DFT results

SnSSe (P3̄m1, trigonal), -0.8% biaxial strain in the (0001) plane / PBE+D3(BJ) / strain energy E_s 1.278 meV atom⁻¹ / mean in-plane stress (negative in compression) -1.074 GPa
CuInSi (I4mm) / r2SCAN+rVV10 (remark: doubtful: it includes the strain energy of another functional's geometry) / E_f 0.31 eV atom⁻¹
MnSO4 (F-43m), at 1.5 GPa / MACE-MPA-0 (machine-learned potential) / mean atomic volume 22.0 Å³ per atom [lab value: MnSO4 (Cmcm) at ambient pressure: volume = 12.09 Å³/atom (diffraction)]
MoReS₂Se₂ (Pm, monoclinic), +2.4% biaxial strain in the (001) plane, other dimensions held / PBE / density of states within about 0.4 eV of the Fermi energy 0.214 states/eV per atom
TaNbVN₃ (P3m1, trigonal), +2% uniaxial strain along [1-100] / LDA / mean lateral strain ε_lat -0.414 %
BaCaHf₂O₆ (P4/mmm, tetragonal), on the lattice of BaPbHf2O6 / SevenNet-0 (machine-learned potential) / minimum optical phonon frequency ω_min at the Γ point (imaginary modes negative) -125.2 cm-1
FeGa₂Te₄ (P4̄2m, tetragonal), +2% biaxial strain in the (001) plane, other dimensions held / PBE / average nearest-neighbor distance 2.643 angstrom / minimum first-shell distance around Te 2.615 angstrom / maximum first-shell bond length around tellurium 2.712 angstrom
In3Ga2P2As3 (R3m), +0.5% biaxial strain in the (0001) plane / HSE06 / calculated minimum direct band gap 0.641 eV
V₃Pt (Pm3̄n, cubic) / PBE / E_f -0.44 eV atom⁻¹
Ti₂Rh (I4/mcm, tetragonal) / r2SCAN / density of states within about 0.2 eV of the Fermi energy 1.425 states/eV per atom
Se (Pmma) / r2SCAN+rVV10 / mean atomic volume 23.8 Å³ per atom [lab value: Se (P21/c): volume = 29.81 Å³/atom (299 K, diffraction)]
BaSrNb2O6 (P4/mmm), on the lattice of BaSrPb2O6 / PBEsol / calculated electronic band gap 0.00 eV
Mg₂CdZn₂O₅ (R3m, rhombohedral) / rSCAN / calculated minimum direct band gap 1.042 eV
Ag₃VO₄ (C2/c, monoclinic) / PBE / unit cell dimension a 10.47 angstrom / b 5.117 angstrom / c 10.20 angstrom / D_calc 5.949 g/cm3 / average nearest-neighbor distance 1.910 angstrom / β (conventional cell) 116.3 degrees [lab value: a = 10.176, b = 4.978, c = 10.214 Å (single crystal, 100 K, single-crystal X-ray diffraction, on the paper's own axes)]
RhCuAl₄ (P4/mmm, tetragonal) / PBEsol / density of states within about 0.2 eV of the Fermi energy 0.473 states/eV per atom
La₃TiAl₂O₉ (P4/mmm, tetragonal) / PBEsol / density of states within about 0.4 eV of the Fermi energy 0.195 states/eV per atom / spin polarisation near the Fermi level 28.99 % / maximum spin magnetic moment on a single atom 0.506 Bohr magnetons